At the SevenNet-l3i5 (machine-learned potential) level, B11 TiCu (remark: without LO-TO splitting) shows an ω_max(Γ) of 288 cm⁻¹.
At the DFT (LDA) level, MoAsBr (space group R3m, No. 160) (under an applied pressure of 0.5 GPa) (remark: without LO-TO splitting) shows an ω_max(Γ) of 312 cm⁻¹.
At the PET-MAD-S 1.6+D3(BJ) (machine-learned potential) level, InBNP (space group P3m1, No. 156) (-2.4% (0001) biaxial strain) (remark: without LO-TO splitting) shows an ω_max(Γ) of 916 cm⁻¹.
At the rigid-ion Morse (force field) level, ordered Sn0.25Ge0.5Si0.25O2 (space group C2/m, No. 12) (remark: without LO-TO splitting) shows an ω_max(Γ) of 961 cm⁻¹.
At the GFN1-xTB (tight binding) level, ZrGeSi4N8 (space group I-4) (remark: without LO-TO splitting) shows an ω_max(Γ) of 848 cm⁻¹.
At the MACE-MPA-0+D3(BJ) (machine-learned potential) level, LaLuAl2O6 (space group P-3m1) (remark: without LO-TO splitting) shows an ω_max(Γ) of 843 cm⁻¹.
According to MACE-MPA-0 (machine-learned potential), Hf3Zr4Ge (space group Pmm2, No. 25) (remark: without LO-TO splitting) has an ω_max(Γ) of 130 cm⁻¹.
According to PET-MAD-S 1.6 (machine-learned potential), vacancy-ordered double perovskite potassium hexabromostannate(IV) (space group Fm-3m, No. 225) (-1.5% (110) biaxial strain) (remark: without LO-TO splitting) has an ω_max(Γ) of 221 cm⁻¹.
At the DFT (PBE) level, Sc2PtGa (space group Fm-3m) (remark: without LO-TO splitting) shows an ω_max(Γ) of 220 cm⁻¹.
According to GFN1-xTB (tight binding), SnSi2 (space group I-4m2, No. 119) (remark: without LO-TO splitting) has an ω_max(Γ) of 442 cm⁻¹.
According to GFN1-xTB (tight binding), ordered Si0.5Ge0.5 (space group Pm, No. 6) (under uniaxial strain of -2% in the [001] direction) (remark: without LO-TO splitting) has an ω_max(Γ) of 438 cm⁻¹. When Si0.5Ge0.5 (diamond-type random alloy, Fd-3m) is measured, the highest zone-centre phonon is 490 cm⁻¹ (film, 300 K, Raman scattering).
According to DFT (PBEsol), ordered Ge0.75Si0.25 (space group P3m1, No. 156) (ε_biax = +1.5% in the (0001) plane, all other strains zero) (remark: without LO-TO splitting) has an ω_max(Γ) of 383 cm⁻¹.
According to DFT (r2SCAN), MgAg (space group Cmcm, No. 63) (remark: without LO-TO splitting) has an ω_max(Γ) of 226 cm⁻¹.
At the DFT (r2SCAN) level, In2AlP2As (space group I-4m2, No. 119) (remark: without LO-TO splitting) shows an ω_max(Γ) of 402 cm⁻¹.
According to MACE-MPA-0+D3(BJ) (machine-learned potential), beta-indium(II) selenide (under an applied pressure of 0.5 GPa) (remark: without LO-TO splitting) has an ω_max(Γ) of 224 cm⁻¹. Experimentally, InSe (P63/mmc) at ambient pressure has a highest zone-centre phonon of 227 cm⁻¹ (micro-Raman at room temperature).
At the PET-MAD-S 1.6 (machine-learned potential) level, CdSiBi2 (space group P3m1, No. 156) (remark: without LO-TO splitting) shows an ω_max(Γ) of 313 cm⁻¹.
According to MACE-MPA-0 (machine-learned potential), a sheet of H2MnO2 (remark: without LO-TO splitting) has an ω_max(Γ) of 3721 cm⁻¹.
At the SevenNet-l3i5+D3(BJ) (machine-learned potential) level, a 2D sheet of zirconium nitride bromide (in-plane εxx = εyy = +1%) (remark: without LO-TO splitting) shows an ω_max(Γ) of 600 cm⁻¹.
According to SevenNet-0 (machine-learned potential), ordered Ti0.5Zr0.5O2 (space group Cmmm, No. 65) (keeping the HfZrO4 lattice) (remark: without LO-TO splitting) has an ω_max(Γ) of 655 cm⁻¹. When unstrained Ti0.5Zr0.5O2 (zirconium titanate, Zr/Ti disordered, Pbcn) is measured, the highest zone-centre phonon is 790 cm⁻¹ (powder, Raman spectroscopy).
According to DFT (PBEsol), AlH3 (space group Pnnm) (+2% uniaxial strain along [100], other dimensions held) (remark: without LO-TO splitting) has an ω_max(Γ) of 1952 cm⁻¹.
According to MACE-MPA-0 (machine-learned potential), lanthanum lutetium oxide (space group P3m1, No. 156) (+2.4% (0001) biaxial strain) (remark: without LO-TO splitting) has an ω_max(Γ) of 501 cm⁻¹.
According to PET-OMAD-S (machine-learned potential), BAl2PAs2 (space group Imm2, No. 44) (remark: without LO-TO splitting) has an ω_max(Γ) of 611 cm⁻¹.
At the DFT (PBE) level, rutile titanium(IV) oxide (remark: without LO-TO splitting) shows an ω_max(Γ) of 769 cm⁻¹. In experiments on it, the highest zone-centre phonon is 826 cm⁻¹ (rutile, single crystal, B2g mode).
According to PET-OMAD-S (machine-learned potential), HfTi2VSi8 (space group Pm, No. 6) (remark: without LO-TO splitting) has an ω_max(Γ) of 451 cm⁻¹.
According to DFT (PBEsol), ordered Ba0.5Sr0.5ZrO3 (space group Pmm2, No. 25) (remark: without LO-TO splitting) has an ω_max(Γ) of 752 cm⁻¹.
According to PET-OMat-S (machine-learned potential), CoPt4Ni3Si8 (space group Pm) (remark: without LO-TO splitting) has an ω_max(Γ) of 433 cm⁻¹.
At the MACE-MPA-0 (machine-learned potential) level, TlInP2 (space group P4/mmm, No. 123) (remark: without LO-TO splitting) shows an ω_max(Γ) of 331 cm⁻¹.
According to DFT (r2SCAN), B1 lithium hydride (under uniaxial strain of -1.5% in the [110] direction) (remark: without LO-TO splitting) has an ω_max(Γ) of 637 cm⁻¹. In experiments on unstrained LiH (Fm-3m), the highest zone-centre phonon is 592 cm⁻¹ (zone-centre TO phonon).
At the MACE-MPA-0 (machine-learned potential) level, ordered Sn0.5Ge0.5BiSbSe4 (space group P2, No. 3) (remark: without LO-TO splitting) shows an ω_max(Γ) of 179 cm⁻¹.
According to PET-OMAD-S (machine-learned potential), Pt6GaPb (space group P4/mmm, No. 123) (remark: without LO-TO splitting) has an ω_max(Γ) of 186 cm⁻¹.
According to MACE-MPA-0 (machine-learned potential), CoNiSn8 (space group C222, No. 21) (remark: without LO-TO splitting) has an ω_max(Γ) of 182 cm⁻¹.
At the PET-MAD-S 1.6 (machine-learned potential) level, geikielite (magnesium titanium trioxide) (space group R-3, No. 148) (under an applied pressure of 5 GPa) (remark: without LO-TO splitting) shows an ω_max(Γ) of 716 cm⁻¹. When MgTiO3 (R-3) at ambient pressure is measured, the highest zone-centre phonon is 714 cm⁻¹ (powder, 293 K, Raman spectroscopy).